Al₃B₃N₅P (space group P3m1, trigonal) by rev-vdW-DF2 => computed band gap 0.36 eV
WMn3Co4P4 (space group Pm), +1.5% biaxial strain in the (100) plane by PBEsol => computed band gap 0.00 eV
TiPtS2Se2 (space group C2/m) by PBE+D3(BJ) => computed band gap 0.00 eV
ordered Sn₀.₇₅Ge₀.₂₅O₂ (space group Cmmm, orthorhombic) by HSE06 => computed band gap 2.74 eV
hcp Au (space group P63/mmc), +3.6% shear strain between [1-100] and [0001] by r2SCAN => computed band gap 0.00 eV; vs observed: unstrained Au (phase not stated): band gap = 0 eV (a metal, no gap)
Ge2SbAsTe5 (space group P3m1), +1.6% biaxial strain in the (0001) plane, other dimensions held by GLLB-SC => computed band gap 0.45 eV
KGaCuAs2 (space group P-4m2) by LDA => computed band gap 0.00 eV
BiSbTe₃ (space group C2, monoclinic) by HSE06 => computed band gap 0.68 eV
In2GaAlN4 (space group P3m1) by HSEsol => computed band gap 1.35 eV
ordered Mg₀.₂₅Cd₀.₂₅Zn₀.₅O (space group P3m1, trigonal), (0001) plane strained biaxially by +1.5% by HSE06@PBE => computed band gap 1.92 eV
rhombohedral WS₂, at 4.5 GPa by GW (G0W0 from PBE) => computed band gap 1.01 eV; vs observed: WS2 (3R, R3m) at ambient pressure: optical gap = 2.07 eV
Sc₄YN₅ (space group C2/m, monoclinic), (001) plane strained biaxially by +1% by PBE0 => computed band gap 1.61 eV
Ga₂Zr₃ (space group P4/mbm, tetragonal), sheared by +3% between the [100] and [001] axes by PBE => computed band gap 0.00 eV
HgF2 (space group Fm-3m), at 2.5 GPa by LDA => computed band gap 0.62 eV
Zn3In2S6 (space group P3m1), +1.5% uniaxial strain along [1-100] by rev-vdW-DF2 => computed band gap 0.00 eV; vs observed: Zn3In2S6 (P3m1): optical gap = 2.74 eV (extrapolated as for an indirect gap, at room temperature, by diffuse reflectance, on a powder)
AlGaInN₃ (space group P3m1, trigonal), (0001) plane strained biaxially by +1.5%, remaining dimensions unchanged by HSE06@PBE => computed band gap 1.83 eV